DFT results

With DFT-r2SCAN, we obtain for In2GaSb3 (Imm2) a lattice constant a of 4.535 Å, a lattice constant b of 13.60 Å, a lattice constant c of 6.419 Å, a density of 5.574 g/cm³ and a mean distance to the nearest neighbour of 2.720 Å.

Calculations on MnPtTe2 (Pmma) (+1% uniaxial strain along [100]) with DFT-PBEsol yield a lattice constant a of 5.571 Å, a lattice constant b of 4.121 Å, a lattice constant c of 7.221 Å, a density of 10.12 g/cm³, a mean distance to the nearest neighbour of 2.747 Å and a shortest distance from Mn to its first shell of neighbours of 2.730 Å.

With DFT-PBEsol, we obtain for CsAgO (I4/mmm) (at 2 GPa) a lattice constant a of 9.853 Å, a lattice constant c of 6.002 Å, a density of 5.854 g/cm³, a mean distance to the nearest neighbour of 2.305 Å, a shortest distance from Cs to its first shell of neighbours of 2.864 Å and a longest distance from Cs to its first shell of neighbours of 3.002 Å. As measured, CsAgO (I4/mmm) at ambient pressure has a = 10.243, c = 6.168 Å (diffraction). As measured, CsAgO (KAgO type, I-4) at ambient pressure has a density of 5.26 g/cm³ (X-ray density).

Calculations on orthorhombic NdYFe2Al2 (Amm2) with DFT-PBE yield a lattice constant a of 8.688 Å, a lattice constant b of 5.461 Å and a lattice constant c of 9.512 Å.

With DFT-r2SCAN, we obtain for orthorhombic ScPb2NbO6 (Pmm2) (-0.8% uniaxial strain along [010]) a lattice constant a of 4.020 Å, a lattice constant b of 8.023 Å, a density of 7.739 g/cm³, a mean distance to the nearest neighbour of 2.038 Å, a longest distance from Nb to its first shell of neighbours of 2.035 Å and a mean transverse strain of 0.351 %.

Calculations on HfZr2N3 (P-3m1) (+1.5% uniaxial strain along [0001]) with DFT-PBE yield a lattice constant a of 3.219 Å, a lattice constant c of 8.060 Å, a density of 9.250 g/cm³, a mean distance to the nearest neighbour of 2.275 Å, a shortest distance from Zr to its first shell of neighbours of 2.291 Å and a longest distance from Zr to its first shell of neighbours of 2.330 Å.

Calculations on BiRuO3 (R3c) (+3% biaxial strain in the (0001) plane) with DFT-PBEsol yield a lattice constant a of 5.907 Å, a lattice constant c of 12.05 Å, a density of 9.797 g/cm³, a mean distance to the nearest neighbour of 2.132 Å, a shortest distance from Bi to its first shell of neighbours of 2.410 Å and a longest distance from Bi to its first shell of neighbours of 2.451 Å.

Calculations on rhombohedral Cr7HgO12 (R-3) with PBE+U yield a lattice constant a of 10.37 Å and a lattice constant c of 6.678 Å.

Calculations on hexagonal CsMnZn3F9 (P-6c2) with PBE+U yield a lattice constant a of 7.555 Å and a lattice constant c of 11.43 Å.

With r²SCAN+D3(BJ), we obtain for monoclinic ZrSnSe4 (C2/m) (+1% uniaxial strain along [001]) a lattice constant a of 13.90 Å, a lattice constant b of 3.787 Å, a lattice constant c of 6.755 Å, a density of 5.552 g/cm³, a mean distance to the nearest neighbour of 2.690 Å and a shortest distance from Se to its first shell of neighbours of 2.685 Å.

With rev-vdW-DF2, we obtain for rhombohedral Si3C2 (R3m) (-4.5% biaxial strain in the (0001) plane) a lattice constant a of 2.987 Å, a lattice constant c of 43.28 Å, a density of 3.225 g/cm³, a mean distance to the nearest neighbour of 1.900 Å, a shortest distance from C to its first shell of neighbours of 1.604 Å and a longest distance from C to its first shell of neighbours of 1.891 Å.

With DFT-PBE, we obtain for orthorhombic CdMnTe2 (Pmn21) (remark: not the ground state) a lattice constant a of 4.585 Å, a lattice constant b of 7.866 Å, a lattice constant c of 7.487 Å, a density of 5.197 g/cm³, a mean distance to the nearest neighbour of 2.762 Å and a shortest distance from Cd to another atom of 2.848 Å.